First-principles data

* B3 AlP: LDA ΔH_f -0.60 eV atom⁻¹; vs observed: formation enthalpy -166.5 kJ/mol, or -0.8628 eV/atom (single crystal, 298 K)
* h-HoMnO3: LAK ΔH_f -3.09 eV atom⁻¹
* BiCuOSe (P4/nmm): rev-vdW-DF2 ΔH_f -0.71 eV atom⁻¹
* orthorhombic Cd4P2I3 (Pbca): PBE ΔH_f -0.36 eV atom⁻¹
* La5Si3 (I4/mcm): HSEsol ΔH_f -0.70 eV atom⁻¹
* orthorhombic EuCdGeSe4 (Ama2): HSE06+D3 ΔH_f -1.03 eV atom⁻¹
* RbH2PO4 (I-42d): HSEsol ΔH_f -1.98 eV atom⁻¹; vs observed: formation enthalpy -1569.7 kJ/mol (298 K)
* tetragonal Ta5Si3: PET-OMat (a learned potential that was trained on PBE), at its own relaxed structure and not DFT's ΔH_f -0.61 eV atom⁻¹; vs observed: formation enthalpy -76 kcal/mol (298 K)
* orthorhombic CuSe3Br (Pmna): PBEsol ΔH_f -0.12 eV atom⁻¹
* 1T-TiS2 (P-3m1): revTPSS ΔH_f -1.35 eV atom⁻¹; vs observed: formation enthalpy -97.3 kcal/mol, or -1.41 eV/atom (α, 298 K)
* 1T-SnSe2 (P-3m1): r2SCAN+rVV10, corrected for spin-orbit coupling ΔH_f -0.44 eV atom⁻¹; vs observed: formation enthalpy -124.7 kJ/mol (298 K)
* trigonal RbFeMo2O8 (P-3m1): r2SCANh ΔH_f -2.10 eV atom⁻¹
* MnP-type RhGe: HSEsol ΔH_f -0.77 eV atom⁻¹; vs observed: formation enthalpy -113.8 kJ/mol (direct synthesis calorimetry)
* YAG (Y3Al5O12): PBE0 ΔH_f -3.44 eV atom⁻¹; vs observed: formation enthalpy -7177 kJ/mol, or -3.719 eV/atom (298 K, calorimetry)
* layered perovskite La2Ti2O7 (P21): r2SCAN+D3 ΔH_f -3.67 eV atom⁻¹
* Y-CsSnI3: r²SCAN ΔH_f -1.07 eV atom⁻¹
* C54 TiSi2 (Fddd): AM05 ΔH_f -0.71 eV atom⁻¹; vs observed: formation enthalpy -42.9 kcal/mol (298 K)
* Pd3Pb (Pm-3m): PET-MAD (a learned potential that was trained on r2SCAN), at its own relaxed structure and not DFT's ΔH_f -0.32 eV atom⁻¹; vs observed: formation enthalpy -118 kJ/mol (give or take 0.032, by direct synthesis calorimetry)
* tetragonal WSi2 (I4/mmm): revPBE ΔH_f -0.31 eV atom⁻¹; vs observed: formation enthalpy -22 kcal/mol (C11 tetragonal)
* monoclinic NaSb (P21/c): BLYP ΔH_f -0.39 eV atom⁻¹; vs observed: formation enthalpy -66.2 kJ/mol, or -0.343 eV/atom
* BaB6 (Pm-3m): vdW-DF-cx ΔH_f -0.47 eV atom⁻¹; vs observed: formation enthalpy -79.6 kcal/mol (298 K)
* C15 Laves phase CeIr2: PET-OMATPES (a learned potential that was trained on r2SCAN), at its own relaxed structure and not DFT's ΔH_f -0.85 eV atom⁻¹
* cubic Ru3Sn7 (Im-3m): r2SCAN0 ΔH_f -0.26 eV atom⁻¹
* CsCdAuS2 (Cmme): r2SCAN+rVV10 ΔH_f -0.88 eV atom⁻¹
* schafarzikite (FeSb2O4): PBE0 ΔH_f -1.40 eV atom⁻¹
* tetragonal EuIr2Si2 (I4/mmm): RPBE ΔH_f -0.94 eV atom⁻¹
* trigonal Ba3MgNb2O9 (P-3m1): PBE+D3 ΔH_f -3.01 eV atom⁻¹
* Cs2PdSe8 (I41/acd): vdW-DF-cx ΔH_f -0.49 eV atom⁻¹
* tetragonal BiOI (P4/nmm): r2SCANh ΔH_f -1.02 eV atom⁻¹
* aragonite-type BaCO3: revPBE+D3 ΔH_f -2.28 eV atom⁻¹; vs observed: formation enthalpy -291.3 kcal/mol, or -2.526 eV/atom (witherite, single crystal, 298 K)
* tetragonal URu2Si2 (I4/mmm): r2SCAN+D4 ΔH_f -0.83 eV atom⁻¹
* orthorhombic Ca2Ge (Pnma): r²SCAN ΔH_f -0.73 eV atom⁻¹